Computed values

Li2LaYCu4P4 (P-3m1), 1 + 1 superlattice by LDA → theoretical band gap 0.0 eV
tetragonal BaLaLuO2 (No. 123), (1,1) superlattice by PBEsol → theoretical band gap 0.0 eV
tetragonal BiSbTa2Zr4 (No. 123), (1,1) superlattice by OFR2 → theoretical band gap 0.0 eV
tetragonal aluminium telluride (No. 109) by PBEsol → theoretical band gap 1.6 eV; vs expt.: Al2Te3 (phase not stated): band gap 2.4 eV
B2AsP (Pmc21) by r2SCAN → theoretical band gap 1.0 eV
TaS2, sheet, two layers, parallel, S over a hollow by rev-vdW-DF2 → theoretical band gap 0.0 eV
HfGeO4 (I41/amd) by HSE06 → theoretical band gap 6.3 eV
hcp ruthenium metal (No. 194) by N12 → theoretical band gap 0.0 eV; vs expt.: band gap 0 eV (a metal, no gap)
anatase-type stannic oxide by PBE0@PBE → theoretical band gap 4.0 eV; vs expt.: SnO2 (phase not stated): band gap 3.5 eV (approximate value, undoped n-type)
A15 trichromium silicide by HSE06 → theoretical band gap 0.0 eV; vs expt.: band gap 0 eV (A15, metallic, no gap)
monoclinic Hg4SSe4TeZn2 (No. 8), (2,2) superlattice by SG4 → theoretical band gap 0.0 eV
tetragonal CoPd3 (No. 139) by HISS → theoretical band gap 0.0 eV
orthorhombic Al4Mn2NiPd (No. 47), (1,1) superlattice by LDA → theoretical band gap 0.0 eV
orthorhombic ordered Hf0.5Ti0.5Nb2 (No. 38), (1,1) superlattice by optB86b-vdW → theoretical band gap 0.0 eV
monoclinic P2Ru2SSe (No. 7), (2,2) superlattice by HSE06 → theoretical band gap 1.1 eV
CsRbZn2P2 (P-3m1) by CAM-B3LYP → theoretical band gap 3.8 eV
monoclinic ordered Rb0.5K0.5O (No. 12), (2,2) superlattice by WC → theoretical band gap 2.5 eV
rutile (titania) by PBEsol → theoretical band gap 1.9 eV; vs expt.: band gap 3.0 eV (rutile, bulk)
rhombohedral As2Au3CsRb2 (No. 166) by r2SCAN → theoretical band gap 1.5 eV
orthorhombic Co2TaTi (No. 47), (3,3) superlattice by r2SCAN → theoretical band gap 0.0 eV
tetragonal O4SnZr (No. 115), (1,1) superlattice by RS-DDH → theoretical band gap 3.7 eV
rock-salt ZnTe (Fm-3m) by HSE06 → theoretical band gap 0.0 eV; vs expt.: ZnTe (cubic, F-43m): band gap 2.26 eV (300 K)
ZrPt2Ga (P63/mmc) by LDA → theoretical band gap 0.0 eV
monoclinic ordered ZnGa0.5Al0.5 (No. 12) by r2SCAN-L → theoretical band gap 0.0 eV